Ni2Pt2GeSi (space group P4mm, tetragonal) / PBEsol / phonon-limited resistivity at 300 K 10.7 μΩ cm
PtNiRh4La2B2 (space group I4/mmm, tetragonal) / PBEsol (remark: without LO-TO splitting) / highest zone-center phonon frequency 627 cm-1
PdNiSn4 (space group P4/mmm), at 4 GPa / LDA (VWN) / density of states within about 0.2 eV of the Fermi level 0.430 states/eV per atom
yttrium dicarbide (YC2) (space group P6/mmm, hexagonal), cell parameters taken from YB2 / r²SCAN-L / theoretical band gap 0.00 eV; vs experiment: unstrained YC2 (CaC2 type (C11a), body-centred tetragonal, I4/mmm): band gap 0 eV (a metal, no gap)
fluorite TiO2 (space group Fm-3m) / PET-OMat-S (machine-learned potential) / lowest optical phonon at the zone centre (negative if imaginary) -48.49 cm⁻¹
Ta2LiNaS4 (space group P-3m1, trigonal) / TASK / mean electron effective mass 0.57 m_e
NaTl3Br4 (space group Cmmm), +2% uniaxial strain along [010] / r2SCAN / energy relative to the unstrained cell 1.663 meV/atom / uniaxial stress, positive in tension 0.733 GPa
Ge2Sn3S4Se6 (space group P3m1) / BEEF-vdW (remark: doubtful: the gap is so narrow that the bands may be crossed or inverted) / theoretical band gap 0.04 eV
Zn3CdSe3Te (space group R3m, rhombohedral) / PBEsol / lowest optical phonon at the zone centre (negative if imaginary) 49.14 cm⁻¹
thortveitite-type scandium pyrogermanate / MACE-MPA-0 (machine-learned potential) / volume 12.9 Å³/atom
TiSi2C3 (space group P3m1, trigonal), under 15 GPa pressure / HSE06 / theoretical smallest direct gap 2.018 eV
CuCa (space group Cmcm, orthorhombic), cell parameters taken from CaAu / PBEsol (remark: without LO-TO splitting) / highest zone-center phonon frequency 182 cm-1
SrMg5Bi4 (space group P-3m1) / PET-OMat-S+D3(BJ) (machine-learned potential) / shear modulus (Hill average) 17.39 GPa / Young's modulus (Hill average) 45.48 GPa / elastic constant C11 61.18 GPa / elastic constant C12 34.51 GPa / elastic constant C13 24.95 GPa / elastic constant C33 63.77 GPa
PdAg (space group P4/nmm, tetragonal), superlattice with 2/2 periodicity / r²SCAN+rVV10 / resistivity times mean free path, ρλ (along c) 12.08 10⁻¹⁶ Ω m²
HfFeSb2 (space group P-3m1, trigonal) / SevenNet-0 (machine-learned potential) (remark: doubtful: it relaxed to a cell whose proportions differ from the given one's by over 8%) / volume 20.8 Å³/atom
MgTl2GeS4 (space group I-42m, tetragonal) / PBEsol (remark: without LO-TO splitting) / highest zone-center phonon frequency 387 cm-1
rocksalt tantalum carbide (space group Fm-3m, cubic), uniaxial strain ∥ [110]: +3% / HSE06 (remark: doubtful) / energy relative to the unstrained cell 15.65 meV/atom
wurtzite beryllium oxide, +4.5% [1-100]/[11-20] shear strain / HSE06 / theoretical band gap 9.47 eV; vs experiment: unstrained BeO (wurtzite, P63mc): band gap 10.6 eV
Zn3CdGa2P2N8 (space group P1) / HSE06 / theoretical smallest direct gap 3.105 eV
Rh3CuTi4 (space group P4/mmm) / SCAN / density of states within about 0.2 eV of the Fermi level 1.004 states/eV per atom
ordered Cs0.2K0.8H (space group C2/m, monoclinic), (001) biaxial strain, ε = -1.5% / sX-LDA / theoretical smallest direct gap 3.273 eV
barium orthogermanate (Ba2GeO4) (space group Fddd, orthorhombic) / r2SCAN / density 5.275 g/cm³ / mean distance to the nearest neighbour 2.024 Å / lattice constant a 6.878 Å / lattice constant b 10.85 Å / lattice constant c 13.88 Å / mean distance from the Ge site to its 4 nearest neighbours 1.771 Å; vs experiment: Ba2GeO4 (orthorhombic, Pnma): density 5.71 g/cm³
CrK2O2 (space group P-3m1, trigonal) / HSE06 / volume 18.9 Å³/atom
IrLi (space group P-6m2, hexagonal) / OFR2 (remark: doubtful) / mean Fermi velocity 4.870 10⁵ m/s